At the PBEsol level, cubic Co2 Fe1 Ga1 (space group Fm-3m, No. 225) shows an atomic volume of 11 Å3/atom. Experiment gives it a volume of 11.80 Å³/atom (diffraction).

According to PBEsol, trigonal Al3 As6 Ga2 In1 (space group P3m1, No. 156) (ε_[11-20] = +1.6%, uniaxial) has a conduction-band effective mass of 0.09 m₀.